Br9 K3 Mo2 (P63/m, #176); r2SCAN+U+rVV10 with independent particles and r2SCAN+U+rVV10's gap, at long wavelengths; zero-frequency birefringence at the independent-particle level: 0.018; independent-particle refractive index in the long-wavelength limit: 1.96
Al3 As2 Cu1 Se2 (P-4m2, #115), gap: HSE06, wavelength: 1550, thickness: 500; r2SCAN with independent particles and HSE06's gap; variation of the optical absorption onset with polarisation: 0.27 eV; optical absorption coefficient α at 1550 nm: 0.00 per μm; maximum theoretical power conversion efficiency (PCE) of a solar absorber layer 500 nm thick: 16.4 %; high-frequency dielectric constant ε∞ in the independent-particle approximation: 7.06
Ba2 O1 Te1 (P4/nmm, #129); r²SCAN; ρ: 4.68 g cm⁻³; signed distance to the hull of all other phases (positive above): 231 meV atom⁻¹; E_coh: 4.55 eV/atom
Ba2MnV2O8(OH) (P21/m); r2SCAN+U; ρ: 4.66 g cm⁻³; signed distance to the hull of all other phases (positive above): -21 meV atom⁻¹
alpha-P4S5; r2SCAN+rVV10; net magnetic moment μ: 0.00 μB/atom
ordered HgSe0.75S0.25 (Pmn21, #31); HSE; computed electronic band gap: 0.00 eV
(100) Pb2 Pt1 surface (Fm-3m, #225); r²SCAN; surface energy: 0.66 J/m2
As2 Na1 Tc3 (C2/m, #12); r²SCAN; net magnetic moment μ: 0.00 μB/atom
Ag2 Hg1 Sn1 Te4 (I-42m, #121), temperature: 300, mass of: Hg, mass: 112.4; Boltzmann equation in r2SCAN+rVV10, with Hg's mass set to 112.4; mean relative phonon linewidth at 300 K (BTE, r2SCAN, one element's mass changed): 6.54 %; wave-like tunneling fraction of the lattice thermal conductivity at 300 K from the Boltzmann transport equation in r2SCAN with the mass of one element altered: 12.93 %; Γ_4ph/Γ_total of heat-carrying phonons at 300 K (r2SCAN, BTE, mass of one element changed): 39.5 %; κ-weighted median phonon MFP at 300 K with mass substitution on one element (Boltzmann transport, r2SCAN meta-GGA): 21.6 nm
(110) Mn1 Pt1 Sb1 surface (F-43m, #216); r²SCAN; surface energy: 1.12 J/m2
Ga2AlN3 (Cmc21), (010) surface; r²SCAN; surface energy: 2.04 J/m2
Al2 Ca1 P2 (P63/mmc, #194); HSE; 300 K lattice thermal conductivity (LTC) along a from the Peierls–Boltzmann equation using HSE06: 17.72 W m⁻¹ K⁻¹; κ_lat along the b axis at 300 K from the phonon Boltzmann equation in HSE06: 17.72 W m⁻¹ K⁻¹; lattice part of the thermal conductivity parallel to c at 300 K (Boltzmann transport theory, HSE06 hybrid DFT): 11.68 W m⁻¹ K⁻¹; cutoff MFP giving half of the total lattice thermal conductivity at 300 K by the BTE with the HSE06 hybrid functional: 38.2 nm; mean lattice contribution to the thermal conductivity at 300 K with all elements monoisotopic (Boltzmann equation, HSE06): 15.97 W m⁻¹ K⁻¹; 4-phonon scattering normalised by total scattering for heat-transporting modes at 300 K (phonon Boltzmann equation, HSE06 hybrid DFT): 6.7 %
Al3 Er5 Ge4 Ni3 (Pmmn, #59); r²SCAN; imaginary part of the interband dielectric function averaged over 800–2500 nm: 27.8; average 700–1350 nm optical absorption per particle volume for a small spherical nanoparticle in water: 4.3 μm² per μm³; average 400–700 nm optical absorption per particle volume for a small spherical nanoparticle in water: 12.8 μm² per μm³
P6 Pd20 Y3 (Fm-3m, #225); r²SCAN; net magnetic moment μ: 0.00 μB/atom
Ba3 Cr1 Se5 (P63/mcm, #193); r2SCAN, from the optical spectrum; free-carrier plasma energy: 2.61 eV
LaDyO3 (Pnma); BSE on r2SCAN; X-ray linear dichroism (XLD) at the oxygen K edge: 0.93 Mb; Bethe-Salpeter exciton binding energy Eb of the first O 1s absorption peak: 0.7 eV
B2 RhZn; r²SCAN; modulus of elasticity in shear: 84 GPa; tensile modulus: 220 GPa
Na1 P1 Pd1 S4 (I4/mcm, #140); r2SCAN+rVV10; mean atomic volume: 22.9 Å³ per atom; vs experiment: volume 23.33 Å³/atom (diffraction)
Cu2 In2 S3 Te1 (C2, #5); HSE; ΔEf: -0.56 eV/atom
K1 Nb2 O6 Sr1 (P4/mmm, #123); linear response in r2SCAN; electron-phonon mass enhancement parameter λ: 0.19
Sc2TiN3 (I4/mmm); r2SCAN, from the optical spectrum; free-carrier plasma energy: 4.99 eV
Ca1 Si1 Sr1 (Pnma, #62); MPB, on r2SCAN with the gap of HSE06; shortest anomalous-dispersion wavelength λ_min of a waveguide: 1615 nm
Ru2FeSn (Fm-3m); r2SCAN+DMFT at 600 K with a fixed double counting; T_vis of a 10 nm metal film from DMFT: 21 %; PM-phase bandgap Eg in the DMFT calculation of optical spectra: 0.0 eV; ratio of DMFT to DFT optical spectral weight up to 0.5 eV: 205 %; DMFT absorption coefficient at 5000 nm: 25.4 per μm; reflectivity at 5000 nm (DMFT): 82 %; share of incident solar energy absorbed by a flat surface in DMFT: 38.5 %
InGe2SbTe5 (P3m1); r2SCAN+rVV10; unscreened plasma frequency along a: 1.63 eV; ħω_p,b: 1.63 eV; plasma frequency along the c axis: 1.48 eV; ωp (maximum over directions): 1.63 eV
rock salt LaSe (Fm-3m, #225); r2SCAN, harmonic; maximum phonon wavenumber at the r2SCAN level: 180 cm-1; softest cell-doubling zone-boundary phonon in r2SCAN (imaginary frequencies given as negative): 67 cm-1; upper bound of the lowest-frequency phonon gap divided by its lower bound (r²SCAN calculation, 1 without a gap): 1.467
FeSn2 (I4/mcm); r²SCAN; largest atom-resolved magnetic moment: 2.51 μ_B; saturation magnetization: 0.00 T; abs(P(EF)): 0.00 %; E(lowest non-FM order) − E(FM): -63 meV per magnetic atom; vs experiment: ordered moment 1.64 μB (C16 (CuAl2 type), for Fe, 5 K)
Ba1 Ca2 Mg1 O8 Si2 (P-3, #147); r2SCAN, at 300 K with vibrations; V(300 K) from r2SCAN with phonon contributions: 12.56 Å³ per atom; vs experiment: volume 12.38 Å³/atom (diffraction)
Ag2GaBSe4 (I-4); strained cells' levels (r2SCAN, without spin-orbit coupling); electron deformation potential: 6.5 eV
Ag1 Sc2 Zr1 (Fm-3m, #225); DFT-LDA; mean atomic volume: 19.8 Å³ per atom
In2SeS (P-6m2); r2SCAN+rVV10; ρ: 5.07 g cm⁻³; signed distance to the hull of all other phases (positive above): 13 meV atom⁻¹; E_coh: 3.44 eV/atom
S1 Sb2 Se2 (R-3m, #166), element: Sb; r2SCAN+rVV10, harmonic; square root of the one-axis MSD of antimony atoms at 298 K calculated with the r²SCAN functional: 0.136 Å
Ag3 Cd1 (I4/mmm, #139); GGA-PBEsol; resistivity of a square wire of width 8 nm at 300 K, including spin-orbit coupling: 13.8 μΩ cm